Simulation summary

According to GW (G₀W₀@r2SCAN), Pb6CdSe7 (space group I4/mmm, #139) has a theoretical band gap of 0.94 eV.

According to RS-DDH, GeBi2Se4 (space group R-3m) (at 1.5 GPa) has a theoretical band gap of 0.47 eV.

According to r2SCAN50, LuScGe2O7 (space group C2, #5) has a theoretical band gap of 9.38 eV.

At the r2SCAN+D3(BJ)-ATM level, BiSbAlS4Br (space group Cm) (-0.8% biaxial strain in the (001) plane) shows a theoretical band gap of 1.90 eV.

At the PBEsol level, La2ZrScGe2 (space group Immm, #71) (under 2 GPa pressure) shows a theoretical band gap of 0.00 eV.

According to HSE12s+SOC, LaPdGeO (space group P4/nmm) has a theoretical band gap of 0.00 eV.

At the optB88-vdW level, HfTaB4 (space group Pmmm, #47) (in the unit cell of HfZrB4) shows a theoretical band gap of 0.00 eV.

At the r2SCAN+D3(BJ) level, ScInO2ClBr (space group Pmm2, #25) shows a theoretical band gap of 3.15 eV.

At the r2SCAN+rVV10 level, InAl2P3 (space group I-4m2, #119) (under 2 GPa pressure) shows a theoretical band gap of 1.79 eV.

At the HSE06 level, TaRuCu2 (space group I4/mmm, #139) shows a theoretical band gap of 0.00 eV.

According to AK13, Ca3WO6 (space group C2/m, #12) (+1.5% [100] uniaxial strain) has a theoretical band gap of 3.70 eV. In experiments on unstrained Ca3WO6 (P21/c), the band gap is 3.6 eV (powder, diffuse reflectance).

According to r²SCAN, Ag2CdTiS2Se2 (space group Fmm2) has a theoretical band gap of 0.80 eV.

At the HSE06 level, Hf3SnO8 (space group P2) shows a theoretical band gap of 5.51 eV.

According to HSE06, Au2Pd2SnSb (space group R3m, #160) (in the unit cell of Au2In2SnSb) has a theoretical band gap of 0.00 eV.

At the BLYP level, Mg4HgS5 (space group R3m, #160) shows a theoretical band gap of 1.33 eV.

According to HSE06, BaCdMgTe3 (space group Cmcm) has a theoretical band gap of 1.64 eV.

According to LDA, CdMgTe2 (space group Pmm2, #25) has a theoretical band gap of 1.21 eV.

According to r²SCAN, LiYAg2P2 (space group P-3m1, #164) has a theoretical band gap of 0.16 eV.

According to M11, CaGeP2 (space group I-42d) has a theoretical band gap of 5.27 eV.

According to PBEsol, baddeleyite-type NbNO (space group P21/c) (+1% biaxial strain in the (010) plane) has a theoretical band gap of 1.68 eV. As measured, NbNO (P21/c) has an optical gap of 2.1 eV (at an unstated temperature, on a film).

At the PBE0 level, CsLuSeTe (space group R3m, #160) shows a theoretical band gap of 2.73 eV.

According to HSE06, Zn2CdHgS3Se (space group Amm2, #38) (+2.25% (100) biaxial strain, out-of-plane dimension fixed) has a theoretical band gap of 1.36 eV.

According to LDA, CaInP (space group P3m1, #156) has a theoretical band gap of 0.47 eV.

According to BLYP, Ca2Ga3Si (space group Cm) has a theoretical band gap of 0.00 eV.